compound  symmetry  system  functional  remark  result  measured
gamma-silicon nitride  Fd-3m, cubic  -  LDA  -  bulk modulus 313 GPa  bulk modulus = 308 GPa (γ)
TaWRu3Co3  P4mm  -1.5% biaxial strain in the (001) plane  PET-MAD-S 1.6 (machine-learned potential)  -  energy relative to the unstrained cell 7.401 meV/atom; mean in-plane stress, positive in tension -6.259 GPa  -
SiGeO4  P1, triclinic  4 GPa  PBE  -  calculated band gap 4.12 eV  -
GeSiN2O  P21  -  PBE0@PBE  -  calculated smallest direct gap 5.932 eV  -
PtTaSi  F-43m, cubic  -  PBE  -  density of states within about 0.2 eV of the Fermi level 1.172 states/eV per atom; mean Fermi velocity 2.635 10⁵ m/s  -
PtRb2C2  P-3m1, trigonal  -  PBE  without LO-TO splitting  top optical phonon 1777 cm-1  highest zone-centre phonon = 1833 cm⁻¹ (powder, Raman)
Fe2PtPd  P4/mmm  spins alternating (001) planes  PBE  -  volume 13.9 Å³/atom  -
WS3 (tungsten trisulfide)  P4/nmm, tetragonal  -  PET-OMat-S (machine-learned potential)  doubtful: it includes the strain energy of another functional's geometry  energy of formation -0.07 eV/atom  -
tetrataenite (FeNi)  -  +0.5% uniaxial strain parallel to [100]  LDA  -  net moment 1.63 μB/atom  unstrained Fe0.5Ni0.5 (alloy, Fm-3m): saturation moment per atom = 1.65 μB (magnetisation)
ScGa2AlO6  Cm  +1.5% biaxial strain in the (100) plane  PBE  -  lattice constant a 11.31 Å; lattice constant b 3.107 Å; lattice constant c 6.550 Å; density 4.641 g/cm³; mean distance to the nearest neighbour 1.893 Å; shortest distance from Ga to its first shell of neighbours 1.826 Å  -
MoW3O12  I4mm, tetragonal  (001) in-plane biaxial strain of +2.4%, no out-of-plane cell relaxation  PW91  doubtful: the gap is so narrow that the bands may be inverted  mean electron mass 0.22 m_e  -
Cs2AuBiI6  P4/mmm  -  LDA  doubtful: it includes the strain energy of another functional's geometry  energy of formation -1.02 eV/atom  -
PbSi5N8  Pm, monoclinic  -  PET-OMAD-S (machine-learned potential)  -  lowest optical phonon at the zone centre (negative if imaginary) 71.82 cm⁻¹  -
GaInAs2  P3m1, trigonal  -  PET-OMAD-S (machine-learned potential)  -  volume 25.5 Å³/atom  -
RhMn3N  Pm-3m, cubic  -  SevenNet-0 (machine-learned potential)  -  volume 11.8 Å³/atom  -
WTaN2  Pmm2, orthorhombic  (001) in-plane biaxial strain of +1.5%, no out-of-plane cell relaxation  PBE  -  density of states within about 0.4 eV of the Fermi level 0.412 states/eV per atom; energy relative to the unstrained cell 12.93 meV/atom; mean in-plane stress, positive in tension 12.47 GPa  -